[HSE] ordered Cs0.5Rb0.5Br4 (Pc): calculated minimum vertical band gap = 3.227 eV
[PBE+D3(BJ)] MoCrO3S3 (Pm) (remark: doubtful: the gap is so narrow that the bands may be crossed or inverted): calculated minimum vertical band gap = 0.056 eV
[HSE06@PBE] ZnSiF6 (P4/mmm): calculated minimum vertical band gap = 5.411 eV
[HSE06@PBE] NaBeAs (P63/mmc), initial space group P63/mmc: calculated minimum vertical band gap = 2.039 eV
[HSEsol] KNa2Cl3 (Immm), under uniaxial strain of +2% in the [100] direction: calculated minimum vertical band gap = 6.244 eV
[HSE06@PBE] InGaAl2N4 (P-42m), +4.5% biaxial strain parallel to (100): calculated minimum vertical band gap = 2.801 eV
[GGA-PBE] ordered Ge0.25Si0.75O2 (P3m1): calculated minimum vertical band gap = 4.593 eV
[HSE06@PBE] MgZn5O6 (Cm): calculated minimum vertical band gap = 2.805 eV
[HSE] KSrLaTeO6 (F-43m): calculated minimum vertical band gap = 4.718 eV
[SCAN] alpha-cristobalite SiO2 (P41212): calculated minimum vertical band gap = 6.264 eV [lab value: SiO2 (P42/mnm): optical gap = 8.75 eV (single crystal, 290 K, optical absorption threshold)]
[HSE] ordered Sn0.5Si0.5S2 (I-4): calculated minimum vertical band gap = 3.272 eV
[rVV10] litharge-type SnO: calculated minimum vertical band gap = 2.023 eV [lab value: smallest direct gap = 2.27 eV]